DFT results

Task: estimate the MACE-MPA-0 (machine-learned potential) result for W3Mo5N8 (space group P3m1).
Answer: mean atomic volume 10 Å^3/atom

Q: What does r2SCAN give for Ge3Si5 (space group Amm2) (-2% biaxial strain in the (100) plane)?
A: The electron band mass is 0.25 m_e.

Task: estimate the r2SCAN result for CaCdGe (space group P-62m).
Answer: cell parameter a 7.316 Å, c 4.475 Å, density 5.407 g cm⁻³ and mean NN distance 2.885 Å
Experimentally, it has a = 7.306, c = 4.479 Å (hexagonal P-62m, powder XRD).

Q: What does PBEsol give for AgAlPt3O8 (space group R3m) (+2% biaxial strain in the (0001) plane)?
A: The cell parameter a is 6.228 Å, the c is 13.85 Å, the density is 9.082 g cm⁻³, the mean NN distance is 2.011 Å, the shortest Al nearest-neighbour distance is 1.964 Å and the longest Al bond length in the first coordination shell is 2.165 Å.

Task: estimate the PET-OMAD-S (machine-learned potential) result for Sn3Zn2CdS3Se3 (space group P31m) (remark: without LO-TO splitting).
Answer: highest-frequency Γ mode without LO–TO splitting 293 cm⁻¹

Task: estimate the WC result for ErCuSn (space group F-43m).
Answer: theoretical energy band gap 0.0 eV

Q: What does r2SCAN give for In2NP (space group P3m1) (+2.25% shear strain between [11-20] and [0001])?
A: The theoretical energy band gap is 0.0 eV.

Q: What does PBEsol give for Hf3ZrN4 (space group C2/m)?
A: The shortest Hf nearest-neighbour distance is 2.226 Å and the longest Hf bond length in the first coordination shell is 2.250 Å.

Task: estimate the revPBE+D3 result for LiCuCl2 (space group R-3m) (at 9 GPa).
Answer: mean atomic volume 14 Å^3/atom

Q: What does r2SCAN give for Cs2PbSe3 (space group C2/m)?
A: The density is 4.650 g cm⁻³, the mean NN distance is 2.942 Å, the cell parameter a is 15.09 Å, the lattice parameter b is 7.607 Å, the c is 10.79 Å and the β (conventional cell) is 125.0 °.

Q: What does PET-OMAD-S (machine-learned potential) give for NbMoRu2 (space group P4/mmm) (-0.75% biaxial strain in the (100) plane)?
A: The frequency of the lowest Γ-point optical mode (negative values denote imaginary frequencies) is 99.44 cm⁻¹.

Q: What does MACE-MPA-0 (machine-learned potential) give for ZrTa2Ge2Si4 (space group C2)?
A: The formation enthalpy is -0.4 eV atom⁻¹.

Task: estimate the HSE06@PBE result for HfSiO4 (space group Cmmm) (at 3 GPa).
Answer: theoretical energy band gap 3.8 eV
In the lab, HfSiO4 (amorphous) at ambient pressure shows a band gap of 6.0 eV.

Task: estimate the HSE06@PBE result for matlockite-type SrFBr (space group P4/nmm).
Answer: theoretical direct gap E_g,dir 6.402 eV

Task: estimate the PBEsol result for Zr3TiO8 (space group P-4m2) (at 7.5 GPa).
Answer: cell parameter a 3.498 Å, c 10.13 Å, density 6.022 g cm⁻³, mean NN distance 2.022 Å, shortest Ti nearest-neighbour distance 1.977 Å and longest Ti bond length in the first coordination shell 1.977 Å

Task: estimate the r2SCAN result for HfTiTa2Si8 (space group Pm).
Answer: average DOS within approximately ±0.4 eV of the Fermi level 0.382 states/eV per atom